DFT results

Calculations on Li2CaMgBrCl5 in P1, triclinic with DFT (r2SCAN) yield a mean electronic relative permittivity of 2.854 and a long-wavelength refractive index (mean over directions) of 1.689.

Calculations on hexagonal Gd2O3 in P-3m1 (+2.25% shear strain between [1-100] and [0001]) with MACE-MPA-0 (machine-learned potential) yield an energy relative to the unstrained cell of 1.444 meV/atom and a shear stress of 1.426 GPa.

With BLYP, we obtain for ordered ZnS0.5Se0.5 in I-42d, tetragonal ((110)-plane biaxial strain: +1%) an energy relative to the unstrained cell of 1.547 meV/atom and a mean in-plane stress, positive in tension of 1.085 GPa.

Calculations on MgCd3S3Se in P3m1, trigonal ((0001)-plane biaxial strain: -2.4%) with DFT (r2SCAN) (remark: without LO-TO splitting) yield a top optical phonon of 338 cm-1.

With rSCAN, we obtain for V4GaGe (vanadium gallium germanide) in P4/mmm, tetragonal (remark: doubtful: it includes the strain energy of another functional's geometry) an energy of formation of -0.3 eV/atom.

With optB88-vdW, we obtain for La2SeF2Cl2 in R-3m, rhombohedral (remark: doubtful: it includes the strain energy of another functional's geometry) an energy of formation of -3.2 eV/atom.

With r²SCAN+rVV10, we obtain for Sc4InN5 in I4/m an energy of formation of -1.8 eV/atom.

Calculations on α-diplatinum silicide (-1% [001] uniaxial strain) with DFT (PBEsol) yield a phonon-limited resistivity at 300 K of 4 μΩ cm. As measured, Pt2Si (I4/mmm) has a resistivity of 35.2 μΩ cm (film, 295 K, four-point probe).

With optB86b-vdW+SOC, we obtain for Fe3PdP in Pm-3m a theoretical band gap of 0.0 eV.

With DFT (r2SCAN), we obtain for Pb4SSe2Te in P2/m (+1.6% biaxial strain in the (001) plane, other dimensions held) a lowest optical phonon at the zone centre (negative if imaginary) of -66.42 cm⁻¹.

Calculations on K2Ca2SbBi in P4mm, tetragonal with DFT (r2SCAN) yield a lattice constant a of 5.360 Å, a lattice constant c of 8.345 Å, a density of 3.388 g/cm³ and a mean distance to the nearest neighbour of 3.304 Å.

Calculations on Hf2PdAu3 intermetallic in P4mm, tetragonal with AM05 yield a theoretical band gap of 0.0 eV.